First-principles data

## hexagonal CoMnGe, +1.5% uniaxial strain along [11-20]
r2SCAN results
c lattice constant: 5.311 Å
calculated density: 8.067 g/cm3
nearest-neighbor distance averaged over all atoms: 2.448 Å
distance from cobalt to the closest atom in its first coordination shell: 2.344 Å
longest Co bond length in the first coordination shell: 2.718 Å
strain averaged over the two transverse directions: -0.443 %
measured: CoMnGe (hexagonal Ni2In-type, P63/mmc): a = 4.087, c = 5.316 Å (X-ray diffraction)

## Cr2HfSiC4 in P3m1
optPBE-vdW results
remark: doubtful: the average over energy may be far from the value at the Fermi level itself, and can even change the other way
mean density of states in a window of roughly ±0.2 eV centred on E_F: 0.451 states/eV per atom

## molybdenum cobalt silicide (MoCoSi) in P-62m
PBEsol results
remark: doubtful: the average over energy may be far from the value at the Fermi level itself, and can even change the other way
mean density of states in a window of roughly ±0.2 eV centred on E_F: 1.098 states/eV per atom

## intermetallic V8Pd in I4/mmm
r2SCAN results
unit cell dimension a: 8.887 Å
c lattice constant: 3.050 Å
calculated density: 7.086 g/cm3
nearest-neighbor distance averaged over all atoms: 2.546 Å
distance from palladium to the closest atom in its first coordination shell: 2.645 Å
longest Pd bond length in the first coordination shell: 3.050 Å

## ordered Cs0.5Na0.5InSi in P4mm
PET-MAD-S 1.6 (machine-learned potential) results
compression modulus: 21 GPa

## intermetallic Nb3V2Cr in Cmmm, +3.6% biaxial strain in the (001) plane
rMS-RPBEl results
remark: doubtful: it relaxed to a cell whose proportions differ from the given one's by over 8%
calculated energy gap: 0.00 eV

## intermetallic MgRuGa in Pmmm
optB88-vdW results
transverse acoustic velocity v_T in polycrystalline form: 2.910 km/s
Debye temperature from elastic constants: 366.6 K

## Zr5Zn in P-62m, +1.5% shear strain between [1-100] and [11-20]
r2SCAN results
mean density of states in a window of roughly ±0.2 eV centred on E_F: 0.848 states/eV per atom
strain energy: 0.729 meV per atom
shear component of the stress tensor: 0.707 GPa

## ordered LaAl0.5In0.5O3 in R-3
r2SCAN results
remark: without LO-TO splitting
ω_max(Γ): 705 cm^-1

## zinc-blende CdTe, +1% uniaxial strain along [111], other dimensions held
rMS-RPBEl results
strain energy: 0.452 meV per atom
uniaxial stress σ (positive in tension): 0.626 GPa

## Sc3RuAg2 in P4/mmm
PBEsol results
compression modulus: 107 GPa

## intermetallic Cu2Al in I4/mmm
vdW-DF3-opt2 results
remark: without LO-TO splitting
ω_max(Γ): 295 cm^-1

## magnesium indium gallium sulfide (MgInGa4S8) in F-43m, -2% uniaxial strain along [111]
CHGNet 0.3.0 (machine-learned potential) results
remark: without LO-TO splitting
ω_max(Γ): 315 cm^-1

## AgBa2O2Cl in R-3m
PBEsol results
average volume per atom: 25.1 A^3/atom

## intermetallic Ti3InZn2 in P4/mmm
PET-OMAD-S (machine-learned potential) results
compression modulus: 111 GPa

## intermetallic Pd3Zn in I4/mmm
PET-OMAD-S (machine-learned potential) results
average volume per atom: 14.2 A^3/atom